| compound | symmetry | system | theory | remark | result | observed |
|---|---|---|---|---|---|---|
| intermetallic Mn<sub>5</sub>Al<sub>8</sub> | #160 | Si substituting for Al (next to 8 Al and 3 Mn), 1 in 16 | PBEsol | - | unit-cell edge length a 12.48 Å; c-axis length 7.539 Å; average nearest-neighbor distance at the 11-coordinate dopant site 2.673 Å; volume change per atom -1.038 % | - |
| Rh4NiSi2 | R-3m | As substituting for Si, 1 in 8 | PBEsol | - | unit-cell edge length a 4.030 Å; c-axis length 19.73 Å; average nearest-neighbor distance at the 8-coordinate dopant site 2.486 Å; volume change per atom 0.693 % | - |
| CuRbCs<sub>4</sub>O<sub>2</sub>Se | #123 | - | r²SCAN | - | unit-cell edge length a 5.899 Å; c-axis length 9.097 Å | - |
| MgCa<sub>2</sub>Li<sub>4</sub>Si<sub>2</sub>N<sub>6</sub> | #12 | In substituting for Si, 1 in 4 | r²SCAN | - | unit-cell edge length a 5.969 Å; length of lattice vector b 10.02 Å; c-axis length 5.655 Å; average nearest-neighbor distance at the 4-coordinate dopant site 2.114 Å; volume change per atom 5.452 % | - |
| intermetallic Ba<sub>3</sub>Zn<sub>3</sub>Ga | #2 | Sr substituting for Ba (7-fold site), 1 in 12 | r²SCAN | - | unit-cell edge length a 5.118 Å; length of lattice vector b 6.179 Å; c-axis length 15.14 Å; average nearest-neighbor distance at the 7-coordinate dopant site 3.491 Å; volume change per atom -0.978 % | - |
| barium molybdenum chromium oxide (Ba<sub>2</sub>MoCrO<sub>6</sub>) | #225 | Nb substituting for Mo, 1 in 4 | r²SCAN | doubtful | unit-cell edge length a 8.006 Å; average nearest-neighbor distance at the 6-coordinate dopant site 2.000 Å; volume change per atom 0.585 % | - |
| Ge<sub>2</sub>Bi<sub>2</sub>Te<sub>5</sub> | #160 | Sb substituting for Ge (site 2 of 2), 1 in 8 | r2SCAN+rVV10 | - | unit-cell edge length a 4.279 Å; c-axis length 54.43 Å; average nearest-neighbor distance at the 3-coordinate dopant site 2.949 Å; volume change per atom 0.992 % | - |
| platinum palladium boride (Pt<sub>2</sub>Pd<sub>4</sub>B) | #70 | Fe substituting for Pd, 1 in 16 | r²SCAN | - | unit-cell edge length a 5.771 Å; length of lattice vector b 7.957 Å; c-axis length 17.16 Å; d<sub>avg</sub> (doped site to nearest atom) 2.312 Å; volume change per atom -0.417 % | - |
| Ga<sub>7</sub>As<sub>2</sub>Sb<sub>5</sub> | #8 | - | r²SCAN | - | unit-cell edge length a 7.359 Å; length of lattice vector b 4.249 Å; c-axis length 24.40 Å | - |
| intermetallic CaScAu<sub>4</sub>Al<sub>2</sub> | #166 | - | r²SCAN | - | unit-cell edge length a 4.520 Å; c-axis length 26.10 Å | - |
| ordered PbS<sub>0.5</sub>Se<sub>0.5</sub> | #47 | Sb substituting for Se (site 2 of 2), 1 in 6 | r²SCAN | - | unit-cell edge length a 4.299 Å; length of lattice vector b 6.064 Å; c-axis length 13.02 Å; average nearest-neighbor distance at the 6-coordinate dopant site 3.106 Å; volume change per atom 0.830 % | - |
| tantalum silicide (Ta<sub>2</sub>Si) | #140 | In substituting for Si, 1 in 8 | r²SCAN | - | unit-cell edge length a 6.213 Å; c-axis length 5.102 Å; average nearest-neighbor distance at the 10-coordinate dopant site 2.717 Å; volume change per atom 2.521 % | - |
| intermetallic Mg<sub>4</sub>YPt<sub>2</sub> | #136 | Ag substituting for Mg, 1 in 32 | r²SCAN | - | unit-cell edge length a 7.940 Å; c-axis length 4.437 Å; average nearest-neighbor distance at the 9-coordinate dopant site 2.871 Å; volume change per atom -0.356 % | - |
| bismuth indium manganese oxide (BiInMn<sub>2</sub>O<sub>6</sub>) | #146 | Sn substituting for Bi, 1 in 4 | r²SCAN | - | unit-cell edge length a 5.398 Å; c-axis length 13.99 Å; average nearest-neighbor distance at the 6-coordinate dopant site 2.121 Å; volume change per atom 0.195 % | - |
| Ti<sub>3</sub>C<sub>2</sub>Si MAX phase | - | - | r²SCAN | - | unit-cell edge length a 3.071 Å; c-axis length 17.69 Å | a = 3.068, c = 17.67 Å (Ti3SiC2 type) |
| Cu2C3S3 | P-1 | Ag substituting for Cu (site 3 of 3), 1 in 8 | r²SCAN | - | unit-cell edge length a 3.979 Å; length of lattice vector b 8.192 Å; c-axis length 8.410 Å; average nearest-neighbor distance at the 3-coordinate dopant site 2.520 Å; volume change per atom 2.675 % | - |
| Ga7Te10 | R32 | Au substituting for Te (site 2 of 5), 1 in 20 | r²SCAN | - | unit-cell edge length a 14.58 Å; c-axis length 18.04 Å; average nearest-neighbor distance at the 2-coordinate dopant site 2.449 Å; volume change per atom 0.409 % | - |
| indium gallium zinc oxide (InGaZnO<sub>4</sub>) | #160 | Se substituting for In, 1 in 4 | r²SCAN | - | unit-cell edge length a 3.328 Å; c-axis length 25.68 Å; average nearest-neighbor distance at the 6-coordinate dopant site 2.235 Å; volume change per atom 0.741 % | - |
| Mg2Al3B10 | P6/mmm | Ga substituting for Al (site 1 of 2), 16.7% Ga | r²SCAN | - | unit-cell edge length a 3.029 Å; c-axis length 16.74 Å; average nearest-neighbor distance at the 12-coordinate dopant site 2.414 Å; volume change per atom 0.881 % | - |
| strontium platinum zinc antimonide (SrPt<sub>4</sub>ZnSb) | #2 | - | r²SCAN | - | unit-cell edge length a 5.453 Å; length of lattice vector b 5.453 Å; c-axis length 10.58 Å | - |
| rock-salt GaTe | Fm-3m | B substituting for Te, 1 in 16 | r²SCAN | - | unit-cell edge length a 5.787 Å; average nearest-neighbor distance at the 6-coordinate dopant site 2.305 Å; volume change per atom -3.917 % | - |
| Mo<sub>5</sub>Ta<sub>2</sub>C<sub>3</sub>N<sub>4</sub> | #187 | - | r²SCAN | - | unit-cell edge length a 2.918 Å; c-axis length 19.90 Å | - |
| PbMg<sub>4</sub>P<sub>2</sub>As<sub>2</sub> | #123 | Si substituting for As (4-fold site), 1 in 8 | r²SCAN | - | unit-cell edge length a 4.386 Å; c-axis length 11.50 Å; average nearest-neighbor distance at the 4-coordinate dopant site 3.146 Å; volume change per atom -0.002 % | - |
| intermetallic CaSc<sub>2</sub>Pt<sub>3</sub> | #123 | Ag substituting for Pt (14-fold site), 1 in 12 | r²SCAN | - | unit-cell edge length a 3.324 Å; c-axis length 10.32 Å; average nearest-neighbor distance at the 14-coordinate dopant site 3.053 Å; volume change per atom 1.179 % | - |
| Ga8Te4Se3S | P1 | Si substituting for Ga (site 3 of 8), 1 in 16 | rVV10 | - | unit-cell edge length a 4.023 Å; length of lattice vector b 6.891 Å; c-axis length 16.93 Å; average nearest-neighbor distance at the 4-coordinate dopant site 2.433 Å; volume change per atom 0.301 % | - |
| hafnium silicide (Hf<sub>5</sub>Si<sub>3</sub>) | #193 | Fe substituting for Si, 5.56% Fe | r²SCAN | - | unit-cell edge length a 7.858 Å; c-axis length 5.499 Å; average nearest-neighbor distance at the 11-coordinate dopant site 2.857 Å; volume change per atom 0.176 % | - |
| yttrium copper germanide (Y<sub>2</sub>CuGe<sub>6</sub>) | #38 | - | PBEsol | - | unit-cell edge length a 4.043 Å; length of lattice vector b 3.984 Å; c-axis length 21.17 Å; ρ 6.595 g/cm^3; avg. NN distance r<sub>NN</sub> 2.538 Å; shortest interatomic distance 2.302 Å | a = 4.107, b = 3.995, c = 20.937 Å (polycrystal, powder X-ray diffraction, on the paper's own axes) |
| Sn<sub>8</sub>Ge<sub>2</sub>S<sub>9</sub>Se | #1 | - | PBEsol | - | unit-cell edge length a 3.999 Å; length of lattice vector b 7.022 Å; c-axis length 16.61 Å | - |
| intermetallic Ti<sub>2</sub>TaRh<sub>3</sub> | #123 | - | r²SCAN | - | unit-cell edge length a 2.926 Å; c-axis length 10.54 Å | - |
| tantalum sulfide (TaS<sub>2</sub>) | #166 | Ru substituting for Ta, 1 in 8 | rVV10 | - | unit-cell edge length a 3.401 Å; c-axis length 36.04 Å; average nearest-neighbor distance at the 6-coordinate dopant site 2.458 Å; volume change per atom -0.695 % | - |
| barium indium vanadium fluoride (BaInVF<sub>6</sub>) | #156 | - | r²SCAN | - | unit-cell edge length a 5.806 Å; c-axis length 4.631 Å | - |
| tantalum germanide (TaGe<sub>2</sub>) | #153 | Mo substituting for Ta, 1 in 9 | r²SCAN | - | unit-cell edge length a 4.956 Å; c-axis length 6.732 Å; average nearest-neighbor distance at the 10-coordinate dopant site 2.768 Å; volume change per atom -0.645 % | - |